First-principles data

When Al2AsSb (P4/mmm, no. 123) (pressure: 1 GPa) is calculated with DFT-PBEsol, the average volume per atom is 20.6 A^3/atom.
We ran DFT (LDA) on MgBrI (P3m1, no. 156) (+0.8% uniaxial deformation along [11-20]) and found that its average volume per atom is 28.6 A^3/atom.
We ran DFT-PBE on Eu3GaO (Pm-3m, no. 221) and found that its average volume per atom is 24.3 A^3/atom.
We ran DFT-PBE on Sr2HfZrO6 (Amm2, no. 38) (pressure: 4 GPa) and found that its average volume per atom is 14.0 A^3/atom.
When SnGeSe2 (Pmn2_1, no. 31) is calculated with rev-vdW-DF2, the average volume per atom is 25.3 A^3/atom.
We ran SevenNet-0 (machine-learned potential) on B2 CsF and found that its average volume per atom is 25.4 A^3/atom. In the lab, CsF (Fm-3m) shows a volume of 27.11 Å³/atom (diffraction).
When 2H-Ge (pressure: 1.5 GPa) is calculated with AM05, the average volume per atom is 22.7 A^3/atom. Experiment gives Ge (Fd-3m) at ambient pressure a volume of 22.64 Å³/atom (298 K, diffraction).
When AgAsCl4 (P-1) is calculated with PBE+D3(BJ), the average volume per atom is 24.1 A^3/atom.
We ran MACE-MPA-0 (machine-learned potential) on Al3O4 (Imma, no. 74) (pressure: 1.5 GPa) (remark: doubtful: it relaxed to a cell whose proportions differ from the given one's by over 8%) and found that its average volume per atom is 9.6 A^3/atom.
We ran DFT-PBEsol on HFeO2 (Pnma, no. 62) and found that its average volume per atom is 7.1 A^3/atom. In experiments on HFeO2 (Cmc21), the volume is 9.32 Å³/atom (diffraction).
When BaV2Ga2O7 (P1, no. 1) is calculated with PBE+U, the average volume per atom is 17.5 A^3/atom.
When CdI2-type HfSe2 is calculated with PBE+D3(BJ), the average volume per atom is 24.3 A^3/atom.